DFT results

[TASK] Al3In3P5Sb (Pm): calculated max. energy gap near E_F = 1.061 eV, calculated electronic gap between occupied and empty levels = 1.061 eV
[TASK] Cu3Se2TaTe2 (Cmm2): calculated max. energy gap near E_F = 1.647 eV, calculated electronic gap between occupied and empty levels = 1.647 eV
[PBEsol+D3(BJ)] Cs2GeSe4 (C2/m), Rb substituting for Cs (site 2 of 2), 1 in 12: calculated max. energy gap near E_F = 1.646 eV, calculated electronic gap between occupied and empty levels = 1.646 eV
[HSE12] Mn2NiO8, Tc_{Mn} center in a sheet, 1 in 6: calculated max. energy gap near E_F = 3.603 eV, calculated electronic gap between occupied and empty levels = 3.603 eV, total magnetization of the cell = 6 Bohr magnetons, maximum spin magnetic moment on a single atom = 1.760 Bohr magnetons
[GW (G₀W₀@r2SCAN)] Ca2GeS4 (P21), N_{S} center (site 3 of 4), 1 in 16: calculated max. energy gap near E_F = 2.575 eV, calculated electronic gap between occupied and empty levels = 2.575 eV
[HSE06] HgK2SiTe4 (I-42m), Ga_{Hg} center, 1 in 4: calculated max. energy gap near E_F = 1.284 eV, calculated electronic gap between occupied and empty levels = 0.000 eV
[HSE12] CrIn2O8Sb (Cmmm), Cl_{O} center (next to 1 Cr), 1 in 16 (remark: doubtful: the step to a band edge, which was taken from another method's bands, may not hold here): calculated max. energy gap near E_F = 1.799 eV, calculated electronic gap between occupied and empty levels = 1.799 eV
[BEEF-vdW] Al6HfMgN8 (C2/m), In_{Al} center (site 1 of 3), 1 in 12: calculated max. energy gap near E_F = 1.595 eV, calculated electronic gap between occupied and empty levels = 1.595 eV
[SG4] ZnO (F-43m): calculated max. energy gap near E_F = 0.564 eV, calculated electronic gap between occupied and empty levels = 0.564 eV; vs observed: band gap 3.27 eV (zinc blende)
[HSE06] lithium hexatitanate (Li2Ti6O13) (C2/m), In_{Ti} center (site 2 of 3), 1 in 12 (remark: doubtful: the cell isn't fully relaxed): calculated max. energy gap near E_F = 2.307 eV, calculated electronic gap between occupied and empty levels = 2.163 eV, total magnetization of the cell = 1 Bohr magnetons, maximum spin magnetic moment on a single atom = 0.755 Bohr magnetons; vs observed: undoped Li2Ti6O13 (C2/m): band gap 3.52 eV (powder)
[LDA] Ba2HfZrO6 (Fm-3m): calculated max. energy gap near E_F = 3.300 eV, calculated electronic gap between occupied and empty levels = 3.300 eV
[HSE12] Bi2S3Sb2Te3, Pb_{Bi} center in a sheet, 1 in 4 (remark: doubtful): calculated max. energy gap near E_F = 0.865 eV, total magnetization of the cell = 1 Bohr magnetons, maximum spin magnetic moment on a single atom = 0.199 Bohr magnetons
[PBEsol] CoO6PtSr3 (R-3c) (remark: doubtful: the run may have ended in a false, metastable or unconverged electronic or spin state): calculated max. energy gap near E_F = 1.069 eV, calculated electronic gap between occupied and empty levels = 0.000 eV
[evGW0@PBEsol] Mg2SnSiP4 (I-4): calculated max. energy gap near E_F = 2.101 eV, calculated electronic gap between occupied and empty levels = 2.101 eV
[BLYP] As2BaO8Pt (C2/m), Sn_{As} center, 1 in 6: calculated max. energy gap near E_F = 1.274 eV, calculated electronic gap between occupied and empty levels = 0.122 eV
[r2SCAN] Cd3SeTe3Zn (Pm): calculated max. energy gap near E_F = 1.134 eV, calculated electronic gap between occupied and empty levels = 1.134 eV